triclinic B2TeS2 [#2]; r²SCAN+rVV10; formation energy: -0.36 eV per atom
trigonal ZnGeC [#147]; r2SCAN; volume: 16.6 Å³ per atom
BiCoGaO6 [P312]; r²SCAN+U+rVV10; density: 7.60 g/cm³; energy above competing phases: 87 meV/atom
tetragonal SnNi8 [#139], (301)-oriented surface; PBEsol; surface energy: 1.94 J/m²
tetragonal Bi (bismuth) [#141], spin-restricted; r²SCAN+rVV10; formation energy: 0.07 eV per atom
CoNi [P-3m1]; PBEsol; shear modulus: 120 GPa; Young's modulus: 308 GPa [experiment: CoNi (fcc, Fm-3m): shear modulus 69.6 GPa, Young's modulus 183.4 GPa (tensile test)]
triclinic Mg2LaAsS5 [#2]; r²SCAN+rVV10; theoretical band gap: 2.09 eV
trigonal CdLi2Ge3 [#156], (0001)-oriented surface; r2SCAN; surface energy: 0.55 J/m²
cubic ZnAu2Sc [#225]; r2SCAN; net magnetic moment: 0.00 μB per atom
tetragonal W9Si [#131]; r2SCAN; volume: 15.7 Å³ per atom
orthorhombic Zn2PbO4 [#74]; r2SCAN; formation energy: -1.32 eV per atom
hexagonal Cd2AgTlTe3 [#194], (11-20)-oriented surface; r²SCAN+rVV10; surface energy: 0.32 J/m²
trigonal NiSb2Te5 [#164]; r²SCAN+rVV10; formation energy: -0.12 eV per atom
Ni2NbSi [Pmn21]; r2SCAN; density: 7.84 g/cm³; energy above competing phases: 81 meV/atom; cohesive energy: 5.65 eV/atom; states at Fermi level: 0.57 per eV per atom
Y2CrNiSi4 [Pmmn], (103) surface; r2SCAN; work function: 3.59 eV
monoclinic ZnPrBaSbO6 [#7]; r2SCAN; formation energy: -2.49 eV per atom
orthorhombic TiK2Se3 [#36]; r²SCANh; theoretical band gap: 1.73 eV
double perovskite MnNiGd2O6; r²SCAN+U (remark: the magnetic order is undecided); net magnetic moment: 0.50 μB per atom [experiment: saturation moment per atom 1.89 μB (monoclinic double perovskite P21/n, ceramic, 2 K, SQUID-VSM isothermal magnetisation)]
tetragonal Li4MnP2O4 [#113]; the RPA on the spins' coupling (on r²SCAN+U's orbitals); lead of parallel spins by the RPA: -298 meV per magnetic atom
orthorhombic MnLi3Ge4As2 [#59]; r2SCAN; theoretical band gap: 0.00 eV
monoclinic B2S3 (boron sulfide) [#8]; GW (G0W0 from HSE06); theoretical band gap: 4.60 eV [experiment: B2S3 (phase not stated): band gap 3.7 eV]
cubic Zn5Ni8Ti3 [#221]; r2SCAN; volume: 12.1 Å³ per atom
hexagonal Fe4WNb [#186], (0001)-oriented surface; PBEsol; surface energy: 3.38 J/m²
trigonal ordered In2.5Al0.5O2 [#164]; r2SCAN; density: 6.69 g/cm³; energy above competing phases: 31 meV/atom; cohesive energy: 4.26 eV/atom; states at Fermi level: 0.14 per eV per atom